| crystal | symmetry | system | experimental value | theory | remark | net magnetic moment [μB per atom] |
|---|---|---|---|---|---|---|
| Al1 Co1 Cu2 | No. 99 | - | - | RPBE | - | 0.0 |
| S9 Se1 Sn4 V1 | No. 156 | -2.4% biaxial strain in the (0001) plane | - | LDA | - | 0.1 |
| S3 Te1 V2 | No. 156 | - | - | r2SCAN+rVV10 | - | 0.3 |
| Nb1 O8 Ta1 V2 | No. 71 | spins ferromagnetic | - | PBE | - | 0.3 |
| Cu3 O12 Ti4 Y1 | No. 204 | +1.6% uniaxial strain along [111], other dimensions held | - | PBE | - | 0.1 |
| VMoS2Se2 | P-6m2 | at 1.5 GPa | - | LDA | - | 0.0 |
| manganese gallium selenide (MnGa2Se4) | No. 121 | -1.6% biaxial strain in the (001) plane | - | PBE | - | 0.0 |
| Cs2 Mn1 O3 Rb1 | No. 19 | - | - | r²SCAN | - | 0.0 |
| Heusler MnCo2Sb | No. 225 | - | - | PW91 | - | 1.5 |
| Mn2 O1 Se1 | No. 166 | - | - | PBE | - | 0.0 |
| FeCoPt | I4mm | - | - | PBEsol | - | 1.6 |
| LaFeTi2O6 | I-42m | on the lattice of LaFeSc2O6 | - | r²SCAN | - | 0.4 |
| Bi2FeScO6 | R3 | on the lattice of Bi2FeAlO6 | - | LDA+U | - | 0.5 |
| F5 Li2 Mn1 | No. 15 | - | - | r²SCAN | - | 0.0 |
| L10 FePt | P4/mmm | - | net moment 1.7 μB/atom | PBE | - | 1.6 |
| cubic lanthanum cobaltite | - | - | LaCoO3 (phase not stated): saturation moment per atom 0.14 μB (epitaxial film under tensile strain) | r²SCAN | doubtful | 0.3 |
| hexagonal iron telluride | No. 194 | - | - | HSE06 | - | 1.4 |
| Co1 Cs2 S2 | No. 72 | - | - | PBE | - | 0.6 |
| Cr2OSI2 | Pmm2 | at 2 GPa | - | LDA | - | 1.0 |
| Co7 Mo3 Nb2 Ti1 | No. 160 | - | - | r²SCAN | - | 0.9 |
| calcium manganite (CaMnO3) | No. 62 | spins alternating (001) planes | - | PBE | - | 0.0 |
| NiCr2O4 | Fd-3m | +1.5% biaxial strain in the (001) plane | unstrained NiCr2O4 (spinel, Fd-3m): saturation moment per atom 0.043 μB | optB88-vdW | - | 0.6 |
| Ba2 La2 Mn1 O6 | No. 139 | -1% uniaxial strain along [110] | - | PBEsol | - | 0.4 |
| O4 Ti1 V1 | No. 119 | - | - | PW91 | - | 0.2 |
| Eu2MgTi3O9 | Fmm2 | - | - | PBE+U | - | 0.5 |
| Te4 Ti1 V1 | - | 2D slab | - | LDA | - | 0.2 |
| bcc iron | No. 229 | - | saturation moment per atom 2.216 μB (extrapolated to 0 K) | LDA | - | 2.0 |
| CaCoF4 | Cmmm | - | - | mBJ | - | 0.5 |
| Ce1 Ru2 Si2 | No. 139 | -3% uniaxial strain along [100], other dimensions held | - | PBEsol | - | 0.0 |
| manganese aluminum boride MAB phase | No. 65 | - | - | AM05 | - | 0.1 |
| Cr1 N2 Ta1 | No. 123 | - | - | LDA | - | 0.6 |
| copper cobalt tin sulfide (Cu2CoSnS4) | No. 42 | +3% uniaxial strain along [010] | - | LDA | - | 0.0 |